Computed values

Calculations on hexagonal Hf1 N2 Sc1 (P6₃/mmc) with DFT (PBEsol) yield a density of states within about 0.2 eV of the Fermi energy of 0.277 states/eV per atom, a polycrystalline shear modulus in the Voigt-Reuss-Hill approximation of 159.4 GPa, a Young's modulus (Voigt–Reuss–Hill average) of 390.4 GPa, a ΔE relative to P4/mmm of 80.05 meV/atom, a νH of 0.224 and a polycrystalline longitudinal sound velocity of 6.979 km/s.
Calculations on CaTl2I4 (C2/m) (-3.6% uniaxial strain along [010], other dimensions held) with DFT (PBEsol) yield a static k value of 12.5.
With SevenNet-0+D3(BJ) (machine-learned potential), we obtain for trigonal As2 F2 O6 Ti1 (P3̄m1) an E_form of -1.86 eV per atom.
Calculations on MgV2O6 (C2/m) with DFT (PBEsol) (remark: doubtful: this method may have relaxed the cell to another structure than the given one) yield a static k value of 11.7.
As measured, SiO2 (P3221) has a band gap of 8.9 eV (hexagonal, direct). With MN15-L, we obtain for quartz (silicon dioxide) (P3₂21) a theoretical band gap of 6.08 eV.
In the lab, ScB2 (P6/mmm) shows a band gap of 0 eV (a metal, no gap). Calculations on AlB2-type scandium diboride with HSE03 yield a theoretical band gap of 0.00 eV.
When unstrained O3 Sn1 Ti1 (R-3) is measured, the highest zone-centre phonon is 706 cm⁻¹ (powder, 300 K, Raman). Calculations on monoclinic O3 Sn1 Ti1 (P2₁/m) (biaxially strained by +2.4% in the (010) plane, cell otherwise fixed) with r2SCAN+rVV10 (remark: without LO-TO splitting) yield an ω_max(Γ) of 795 cm-1.
With HISS, we obtain for BaSrS2O6 (R-3) a cell volume per atom of 16.9 A^3/atom.
In experiments on SnTe (Fm-3m), the longitudinal speed of sound is 3.23 km/s (298 K), the transverse speed of sound is 1838 m/s and the Debye temperature is 140 K (cubic). With DFT (LDA), we obtain for β-tin monotelluride a polycrystalline longitudinal sound velocity of 3.762 km/s, a shear sound speed (polycrystalline) of 2.229 km/s and a θD^el of 235.9 K.
With DFT (PBEsol), we obtain for rhombohedral Ge1 Ni2 Y1 (R3̄m) a lowest q = 0 optical phonon frequency ν_opt (minus sign if imaginary) of 105.1 cm-1, a basal-plane resistivity due to electron-phonon scattering at room temperature of 11.42 μΩ·cm, a phonon-limited resistivity along the c axis at room temperature of 31.99 μΩ·cm, an electron-phonon coupling constant λ of 0.412 and an average distance an electron travels between collisions at room temperature of 6.656 nm.
Calculations on monoclinic Al5 Ta1 (Cm) with r2SCAN+D3(BJ)+SOC yield a cell volume per atom of 15.8 A^3/atom.
Measurements on BN (rhombohedral, ABC stacking, R3m) at ambient pressure find a highest zone-centre phonon of 1366 cm⁻¹ (powder, Raman spectroscopy). Calculations on r-BN (R3m) (at 4.5 GPa) with GFN1-xTB (tight binding) (remark: without LO-TO splitting) yield an ω_max(Γ) of 1275 cm-1.
With DFT (PBEsol), we obtain for tetragonal Au1 Hf1 Ni1 Ti1 (P4mm) a cell volume per atom of 16.0 A^3/atom.
Calculations on SnCl3 (R-3) with optB88-vdW (remark: without LO-TO splitting) yield an ω_max(Γ) of 343 cm-1.
Calculations on tetragonal Be1 C1 N2 (I4̄m2) (biaxially strained by +4.5% in the (001) plane, cell otherwise fixed) with TM yield an E(ε) − E(0) of 24.46 meV/atom and a mean in-plane stress (negative in compression) of 8.541 GPa.
Calculations on Hf4N2AsTe (P-6m2) with DFT (PBEsol) yield an elastic stiffness constant C33 of 311.6 GPa, an elastic stiffness constant C44 of 119.9 GPa, a νH of 0.266, a polycrystalline longitudinal sound velocity of 4.948 km/s, a shear sound speed (polycrystalline) of 2.796 km/s and a θD^el of 369.5 K.